Computed values

| Formula | Symmetry | Case | Method | Remark | Result | experimental value |
|---|---|---|---|---|---|---|
| Cd3Se4 | C2/m, monoclinic | - | MACE-MPA-0 (machine-learned potential) | without LO-TO splitting | ω_max(Γ) 248 cm^-1 | - |
| TiS2 | P-3m1, trigonal | - | r2SCAN+rVV10 | - | average volume per atom 19 Å^3/atom | volume 18.96 Å³/atom (diffraction) |
| Mn3Al9Si | P63/mmc | - | PBE | - | total magnetic moment per atom 0.0 μB/atom | - |
| LaRu2Ge2 | I4/mmm, tetragonal | biaxial ε∥ = -1%, (110) plane | MACE-MPA-0 (machine-learned potential) | - | average volume per atom 19 Å^3/atom | - |
| Pb2AlTaO6 | P4/mmm, tetragonal | - | MACE-MPA-0 (machine-learned potential) | without LO-TO splitting | ω_max(Γ) 675 cm^-1 | - |
| Hf2GeSiO8 | P-4m2, tetragonal | - | PBEsol | - | ΔEf -2.8 eV atom⁻¹ | - |
| rock salt SnSb | - | biaxial ε∥ = +1.6%, (001) plane | PBE+D3(BJ) | - | near-Fermi-level density of states (DOS, window half-width ≈ 0.2 eV) 0.469 states/eV per atom; average vF 13.07 10⁵ m/s; strain-induced change in total energy 6.813 meV per atom; average in-plane stress (tensile positive) 2.214 GPa | - |
| CaF2-type NiSi2 | - | biaxial ε∥ = -1.2%, (001) plane | LDA | - | near-Fermi-level density of states (DOS, window half-width ≈ 0.2 eV) 0.291 states/eV per atom; average vF 6.587 10⁵ m/s; strain-induced change in total energy 1.338 meV per atom; average in-plane stress (tensile positive) -1.604 GPa | - |
| HfZrSnO6 | P3m1, trigonal | at 2.5 gigapascals | HSE06@PBE | - | theoretical VBM–CBM gap 4.0 eV | - |
| B1 AgBr | - | - | PBE | - | unit-cell edge length a 5.838 angstrom; density ρ 6.267 g/cm^3; average nearest-neighbour interatomic distance 2.919 angstrom | a = 5.77 Å (fcc), density 6.32 g/cm³ |
| GeHf2N4 | P21/m | - | LDA | - | density ρ 8.118 g/cm^3; average nearest-neighbour interatomic distance 1.929 angstrom; unit-cell edge length a 7.858 angstrom; lattice constant b 3.325 angstrom; c-axis lattice parameter 8.542 angstrom; conventional unit-cell parameter β 117.1 degrees | - |
| Cu4Cl3Br | P3m1, trigonal | - | PBEsol | - | unit-cell edge length a 3.769 angstrom; c-axis lattice parameter 12.52 angstrom; density ρ 4.749 g/cm^3; average nearest-neighbour interatomic distance 2.293 angstrom; min. Cu–1NN distance 2.243 angstrom; longest Cu–neighbour distance in the first coordination sphere 2.412 angstrom | - |
| β-Y2Si2O7 | C2/m | +3% uniaxial strain along [001], other dimensions held | r2SCAN | - | strain-induced change in total energy 6.469 meV per atom; uniaxial stress (+ tensile, − compressive) 5.780 GPa | - |
| S | P3221, trigonal | -1.5% [1-100] uniaxial strain | PBE+D3(BJ) | doubtful | unit-cell edge length a 4.239 angstrom | - |
| rock salt GeSe | - | at 2 gigapascals | MACE-MPA-0 (machine-learned potential) | - | average volume per atom 22 Å^3/atom | GeSe (Pnma) at ambient pressure: volume 22.91 Å³/atom (diffraction) |
| ZrTi3N4Cl4 | Cmm2, orthorhombic | - | PET-OMat-S+D3(BJ) (machine-learned potential) | - | incompressibility 48 GPa | - |
| HfZrTi2O8 | C222, orthorhombic | biaxial ε∥ = +0.75%, (001) plane | B3LYP | - | theoretical VBM–CBM gap 4.0 eV | - |
| GaTaCGe | P3m1, trigonal | at 1.5 gigapascals | PBEsol | doubtful | c-axis lattice parameter 14.71 angstrom | - |
| Cd3ZnS3Se | Pm, monoclinic | - | PBE0 | - | theoretical lowest direct bandgap 2.946 eV | - |
| AlB3N3As | P3m1, trigonal | at 2 gigapascals | r2SCAN+D3(BJ) | - | near-Fermi-level density of states (DOS, window half-width ≈ 0.2 eV) 0.197 states/eV per atom | - |
| KAs4O6I | P6/mmm, hexagonal | biaxial ε∥ = +1%, (0001) plane | PET-OMat-S (machine-learned potential) | - | strain-induced change in total energy 1.998 meV per atom; average in-plane stress (tensile positive) 1.579 GPa | - |
| Sr2TiTaO6 | P4/mmm, tetragonal | - | PBEsol | - | unit-cell edge length a 3.963 angstrom; c-axis lattice parameter 7.932 angstrom; density ρ 6.666 g/cm^3; average nearest-neighbour interatomic distance 2.124 angstrom | - |
| Ba2ZrTiO6 | Amm2, orthorhombic | -1% [100] uniaxial strain | PBE | - | average volume per atom 14 Å^3/atom | - |
| MgZn3O4 | P3m1, trigonal | -1% [0001] uniaxial strain | rigid-ion Morse (force field) | - | strain-induced change in total energy 0.284 meV per atom; uniaxial stress (+ tensile, − compressive) -0.746 GPa | - |
| Ba2ZrSnO6 | P4/mmm | at 8 GPa | rigid-ion Morse (force field) | - | average volume per atom 14 Å^3/atom | - |
| LaAlPAs | P3m1, trigonal | - | PBEsol | - | average volume per atom 28 Å^3/atom | - |
| ScIn2GaO6 | R3, rhombohedral | (0001) in-plane biaxial strain of -3.6%, no out-of-plane cell relaxation | LDA | - | theoretical VBM–CBM gap 2.9 eV | - |
| ZrSi3O8 | P-4m2 | +1.5% biaxial strain in the (001) plane | PET-OMAD-S+D3(BJ) (machine-learned potential) | - | strain-induced change in total energy 2.577 meV per atom; average in-plane stress (tensile positive) 1.381 GPa | - |
| HgMgO2 | R3m, rhombohedral | - | SevenNet-l3i5 (machine-learned potential) | - | lowest Γ-point phonon frequency excluding acoustic modes (imaginary reported as negative) 57.81 cm^-1 | - |
| Ti3SiO8 | C2/m, monoclinic | - | PBE | - | theoretical lowest direct bandgap 1.444 eV | - |
| Sn4GeC3 | P-43m, cubic | - | vdW-DF-cx | doubtful: it includes the strain energy of another functional's geometry | ΔEf 0.8 eV atom⁻¹ | - |
| magnesite (MgCO3) | R-3c | +1% biaxial strain in the (0001) plane | PET-MAD-S 1.6 (machine-learned potential) | - | strain-induced change in total energy 1.641 meV per atom; average in-plane stress (tensile positive) 2.796 GPa | - |